Formula	Space group	Case	Theory	Average volume per atom [Å^3/atom]	experimental value
Ti2PdAgAl2	P-6m2	-	PET-OMAD-S (machine-learned potential)	15.5	-
hexagonal RbYS2	No. 194	+2.25% isotropic strain within the (10-10) plane	r²SCAN50+SOC	27.9	unstrained RbYS2 (R-3m): volume 26.95 Å³/atom (302 K, diffraction)
Sc2Si3Ge	R-3m	-	OFR2	16.4	-
tetragonal ScPdIn5	No. 123	-	BEEF-vdW	23.7	-
monoclinic TlCu3O2	No. 3	under 20 GPa	PET-MAD-S 1.6 (machine-learned potential)	11.8	-
rhombohedral CSe2	No. 167	-	rVV10	28.3	-
SiPtO4	I41md	-	r²SCAN+rVV10	9.3	-
tetragonal Al4PAs2Sb	No. 111	+2.4% uniaxial strain parallel to [110]	PET-OMat-S (machine-learned potential)	24.7	-
CaZrF6	Cmme	-	DFT (r2SCAN)	12.8	-
TiTa4Mo	P-1	-	hybrid DFT (HSE06)	17.5	-
In4GaAsSb4	R3m	at 4.5 GPa	hybrid DFT (HSE06)	30.1	-
CuCo5	P-62m	-	HISS	12.8	-
Ta2ZrC2Si	I4mm	-	HISS	14.0	-
rhombohedral Ga3BP4	No. 160	-	vdW-DF-cx	18.5	-
orthorhombic TiCo2Pt	No. 65	-	DFT (PBEsol)	12.4	-
NaLiZnSnSe4	Pc	-	hybrid DFT (HSE06)	27.3	-